Computed values

PdPt₃Fe₁₂ (space group I4/mmm); MACE-MPA-0 (machine-learned potential); frequency of the lowest Γ-point optical mode (negative values denote imaginary frequencies) 76.25 cm-1
Al₄AsSb₃ (space group P4̄3m); PET-OMat-S (machine-learned potential); frequency of the lowest Γ-point optical mode (negative values denote imaginary frequencies) 67.35 cm-1
TiS2, sheet; PBEsol; frequency of the lowest Γ-point optical mode (negative values denote imaginary frequencies) 153.6 cm-1
TaZr₃C₄ (space group R3̄m); PET-OMat-S (machine-learned potential); frequency of the lowest Γ-point optical mode (negative values denote imaginary frequencies) 100.5 cm-1
Mg₂SSe (space group P4̄m2), under uniaxial strain of +0.8% in the [001] direction; PBEsol; frequency of the lowest Γ-point optical mode (negative values denote imaginary frequencies) 95.86 cm-1; mean clamped-ion dielectric constant 4.436; directionally averaged long-wavelength refractive index 2.106; signed birefringence (n_ε − n_ω) 0.002
β-GaSe (space group P63/mmc); r²SCAN+D4; frequency of the lowest Γ-point optical mode (negative values denote imaginary frequencies) 17.39 cm-1
TiSnPb₂O₆ (space group Amm2); MACE-MPA-0 (machine-learned potential); frequency of the lowest Γ-point optical mode (negative values denote imaginary frequencies) -69.69 cm-1
Hg₂Li₃SbO₆ (space group C2/m); PET-OMat-S (machine-learned potential); frequency of the lowest Γ-point optical mode (negative values denote imaginary frequencies) 30.19 cm-1
Ni₆CoMn (space group P4/mmm); MEAM (force field); frequency of the lowest Γ-point optical mode (negative values denote imaginary frequencies) 153.4 cm-1
CoCr₂Mn (space group P3m1); PET-OMat-S (machine-learned potential); frequency of the lowest Γ-point optical mode (negative values denote imaginary frequencies) -61.33 cm-1
Sr4N2O (space group I4/mmm); PBE; frequency of the lowest Γ-point optical mode (negative values denote imaginary frequencies) -160.8 cm-1
TiSi (space group Cmmm), +3.38% shear strain between [010] and [001]; r2SCAN; frequency of the lowest Γ-point optical mode (negative values denote imaginary frequencies) 141.5 cm-1
PtRu (space group P4/mmm); MACE-MPA-0 (machine-learned potential); frequency of the lowest Γ-point optical mode (negative values denote imaginary frequencies) 143.0 cm-1
GaInS₂ (space group R3m); PET-OMAD-S+D3(BJ) (machine-learned potential); frequency of the lowest Γ-point optical mode (negative values denote imaginary frequencies) 58.17 cm-1
SnSiGe₂ (space group P4̄m2), under uniaxial strain of -2% in the [100] direction; LDA; frequency of the lowest Γ-point optical mode (negative values denote imaginary frequencies) 58.49 cm-1
GaAlN2 (space group R3m), +1.5% uniaxial strain along [11-20], other dimensions held; PBEsol; frequency of the lowest Γ-point optical mode (negative values denote imaginary frequencies) 176.8 cm-1; mean clamped-ion dielectric constant 5.240; vs experimental value: Al0.5Ga0.5N (alloy, P63mc): electronic permittivity 4.4 (film, in the basal plane, infrared ellipsometry)
Cd₂SSe (space group P3m1), +2.25% (0001) biaxial strain, out-of-plane dimension fixed; PBEsol; frequency of the lowest Γ-point optical mode (negative values denote imaginary frequencies) 40.30 cm-1
ZnMgO₂ (space group R3m), +1% equibiaxial strain in (0001); rigid-ion Morse (force field); frequency of the lowest Γ-point optical mode (negative values denote imaginary frequencies) 117.3 cm-1
NbSiC₂ (space group P6₃mc); optB88-vdW; frequency of the lowest Γ-point optical mode (negative values denote imaginary frequencies) 81.81 cm-1
MnCoB2 (space group P21/m); PET-OMat-S (machine-learned potential); frequency of the lowest Γ-point optical mode (negative values denote imaginary frequencies) 192.4 cm-1
Ni₉Pt₂Fe (space group Cmmm); EAM (force field); frequency of the lowest Γ-point optical mode (negative values denote imaginary frequencies) 64.38 cm-1
t-hafnium oxide, +1% equibiaxial strain in (110); CHGNet 0.3.0+D3(BJ) (machine-learned potential); frequency of the lowest Γ-point optical mode (negative values denote imaginary frequencies) -83.73 cm-1
CoNiF₂Cl₂ (space group Cmmm); PBEsol; frequency of the lowest Γ-point optical mode (negative values denote imaginary frequencies) 113.7 cm-1
WTaSi₂ (space group R3̄m); PET-OMAD-S (machine-learned potential) (remark: doubtful: it relaxed to a cell whose proportions differ from the given one's by over 8%); frequency of the lowest Γ-point optical mode (negative values denote imaginary frequencies) 112.4 cm-1